First-principles data

Zr5Sb3P (P63/mcm) was studied in r²SCAN, where its net moment equals 0.00 μB per atom. Mg4Nb2O9 (P-3c1) was studied in HSE, where its calculated least direct gap equals 5.27 eV. Within the study of a defect in DD-RSH-CAM (with r²SCAN+rVV10's lattice and size correction), a Te vacancy (V_Te) in GaZnAgTe₃ (Cm, monoclinic) is found to have a defect's acceptor level by DD-RSH-CAM, above the valence-band top of 1.12 eV and a distance of the anion vacancy's deepest level from a band edge, by DD-RSH-CAM of 0.17 eV. 2H-CuAlO2 (P63/mmc) was studied in r²SCAN, where its electronic permittivity by r2SCAN equals 5.27. Experiment gives CuAlO2 (R-3m) an electronic permittivity of 3.6 (single crystal, along c, refractive index from interference fringes). Ta3NbC4 (P-6m2) was studied in r²SCAN, where its bulk modulus equals 332 GPa. Al₂PdZr (Cmcm, orthorhombic) was studied in r²SCAN, where its energy of formation equals -0.76 eV per atom. Within the study of a magnetic slab (r²SCAN), Heusler Co2FeGe (Fm-3m) is found to have a rise of the most magnetic element's moment at the face of 0.04 μB. LiMgVO4 (Cmcm) was studied in DD-r²SCANH, where its calculated band gap equals 6.53 eV. In experiments on it, the band gap is 3.43 eV (powder, UV-Vis diffuse reflectance).